Crystal & Symmetry & Method & Remark & Result & experimental value \\
\hline
O₃PbSr & I4/mcm & DFT-PBEsol & - & highest zone-centre vibration of the computed cell 623.8 cm⁻¹ & - \\
BiOS₂Sb & P4/nmm & rSCAN & - & electron effective mass 0.11 electron masses & - \\
CdTe & Cm & bond-order (force field) & - & volume 34.1 Å³ per atom & CdTe (F-43m): volume = 34.01 Å³/atom (diffraction) \\
ordered La₂Se₂.₅S₀.₅ & Pm & TPSS & - & hole mass (harmonic mean over directions) 0.752 m_e & - \\
Au₂Ba₄S₈Sr & I4/mmm & TASK & - & electron effective mass 0.40 electron masses & - \\
GePd₅Y & P4/mmm & PET-OMAD-S (machine-learned potential) & - & shear modulus (Hill average) 56.97 GPa; Young's modulus (Hill average) 151.1 GPa; elastic constant C11 208.6 GPa; elastic constant C12 122.1 GPa; elastic constant C13 106.9 GPa; elastic constant C33 214.4 GPa & - \\
AsFSe & P2₁/m & DFT-r2SCAN & doubtful: it includes the strain energy of another functional's geometry & formation energy -1.02 eV per atom & - \\
AsTiV & P4/nmm & DFT-r2SCAN & - & density of states within about 0.2 eV of the Fermi level 0.555 states/eV per atom; Drude plasma energy (mean over directions) 2.938 eV; Drude plasma energy (in the basal plane) 3.355 eV; Drude plasma energy (along c) 1.840 eV; resistivity times mean free path, ρλ (mean over directions) 19.83 10⁻¹⁶ Ω m²; resistivity times mean free path, ρλ (in the basal plane) 16.80 10⁻¹⁶ Ω m² & - \\